Simulation summary

[SevenNet-l3i5 (machine-learned potential)] zinc-blende AlP (F-43m): shear modulus (Hill average) = 41.53 GPa, Young's modulus (Hill average) = 107.3 GPa, elastic constant C11 = 120.3 GPa, elastic constant C12 = 68.93 GPa, elastic constant C44 = 57.26 GPa, Poisson's ratio (Hill average) = 0.292
[DFT-PBE] Nb4HfC2N3 (No. 160), at 16 GPa: density of states within about 0.2 eV of the Fermi level = 0.308 states/eV per atom
[optB88-vdW] KAs2 (Fd-3m): volume = 25.1 Å³ per atom
[DFT-PBE] Ru2Sr3O7 (No. 139), -2% uniaxial strain along [100]: volume = 13.3 Å³ per atom [experimental value: unstrained Ru2Sr3O7 (I4/mmm): volume 12.96 Å³/atom (diffraction)]
[optB88-vdW] AlGaP2 (No. 115): volume = 20.9 Å³ per atom
[PET-MAD-S 1.6 (machine-learned potential)] Ru3WN4 (No. 164): bulk modulus = 209 GPa
[rev-vdW-DF2] hexagonal BN, -3% uniaxial strain along [1-100]: lattice constant a = 2.458 Å, lattice constant c = 6.530 Å, density = 2.367 g/cm³, mean distance to the nearest neighbour = 1.419 Å, shortest distance from N to its first shell of neighbours = 1.419 Å, longest distance from N to its first shell of neighbours = 1.440 Å [experimental value: unstrained BN (hexagonal, P63/mmc): a = 2.51, c = 6.69 Å (293 K), density 2.27 g/cm³ (theoretical density)]
[MACE-MPA-0 (machine-learned potential)] AlGaO3 (No. 167): energy of formation = -2.49 eV per atom
[GFN1-xTB (tight binding)] C3Ge3Si4 (No. 44): volume = 16.1 Å³ per atom
[DFT-r2SCAN] CuAl (No. 187), +2.4% biaxial strain in the (0001) plane: volume = 13.7 Å³ per atom [experimental value: unstrained CuAl (C2/m): volume 14.03 Å³/atom (diffraction)]
[DFT-r2SCAN] Sn2NiCu4Ag (No. 6): density of states within about 0.2 eV of the Fermi level = 0.330 states/eV per atom
[DFT-r2SCAN] Al4P3As (No. 38), +2.4% uniaxial strain along [010]: calculated band gap = 1.64 eV
[PET-OMAD-S (machine-learned potential)] Mg2ScAsO2 (I4/mmm), at 4 GPa: volume = 13.4 Å³ per atom
[CHGNet 0.3.0 (machine-learned potential)] Co3O4 (No. 227), +1.5% biaxial strain in the (001) plane: energy relative to the unstrained cell = 1.387 meV/atom, mean in-plane stress, positive in tension = 1.642 GPa
[DFT-PBEsol] PbSi7 (No. 160): density = 3.817 g/cm³, mean distance to the nearest neighbour = 2.380 Å, lattice constant a = 3.943 Å, lattice constant c = 39.14 Å, mean distance from the Pb site to its 4 nearest neighbours = 2.585 Å
[DFT-r2SCAN] GaIn3As4 (No. 8): volume = 27.0 Å³ per atom
[DFT-PBEsol] anti-CdI2-type Ta2C, +1.2% biaxial strain in the (0001) plane: density of states at the Fermi level = 0.234 states/eV per atom, mean Fermi velocity = 4.206 10⁵ m/s, energy relative to the unstrained cell = 6.913 meV/atom, mean in-plane stress, positive in tension = 6.667 GPa
[LAK] tetragonal TiBaO3: volume = 13.5 Å³ per atom [experimental value: volume 12.86 Å³/atom (diffraction)]
[PBE0@PBE] Ag3AsO3 (No. 161): calculated band gap = 3.72 eV
[DFT-PBE] Ca4PNbS8 (C2/m): density = 2.818 g/cm³, mean distance to the nearest neighbour = 2.519 Å, lattice constant a = 15.02 Å, lattice constant b = 4.728 Å, lattice constant c = 9.401 Å, β of the conventional cell = 107.4 °
[DFT (LDA)] GeSi5 (No. 44), at 8 GPa: lowest optical phonon at the zone centre (negative if imaginary) = 105.7 cm⁻¹
[DFT-PBEsol] AlN, +2.4% uniaxial strain along [11-20] (remark: without LO-TO splitting): top optical phonon = 709 cm⁻¹ [experimental value: AlN (F-43m): highest zone-centre phonon 646 cm⁻¹ (film, infrared spectroscopic ellipsometry)]
[HSE06@PBE] CdZn3O4 (Cm), +2.25% biaxial strain in the (001) plane: calculated smallest direct gap = 1.813 eV [experimental value: CdZn3O4 (alloy, P63mc): band gap 2.46 eV (film, near-band-edge luminescence)]
[DFT-PBEsol] PbHfSr2O6 (No. 123): mean electron mass = 0.22 electron masses
[DFT-PBE] NbTaO5 (No. 1) (remark: doubtful: the cell's symmetry or starting geometry may have kept it from a lower structure): volume = 14.0 Å³ per atom
[DFT (LDA)] Ti2S3Se (P3m1): volume = 18.0 Å³ per atom
[DFT (LDA)] Ti3CN2 (C2/m): density of states within about 0.4 eV of the Fermi level = 0.358 states/eV per atom
[SevenNet-l3i5 (machine-learned potential)] In2MgGeO6 (No. 146): elastic constant C44 = 65.52 GPa, Poisson's ratio (Hill average) = 0.285, longitudinal speed of sound in a polycrystal = 6.266 km/s, transverse speed of sound in a polycrystal = 3.438 km/s, elastic Debye temperature = 505.4 K
[GLLB-SC] ZnPbSe2, ultrathin sheet: calculated band gap = 2.00 eV
[WC] Y2RhZn (P4/mmm), -3% biaxial strain in the (001) plane: calculated band gap = 0.00 eV
[HSE06@PBE] α-Ge3N4, +2% uniaxial strain along [0001]: calculated band gap = 3.36 eV
[PET-OMAD-S (machine-learned potential)] CdPbS2O6 (No. 6), +1.5% biaxial strain in the (001) plane, other dimensions held: energy relative to the unstrained cell = 2.000 meV/atom, mean in-plane stress, positive in tension = 1.469 GPa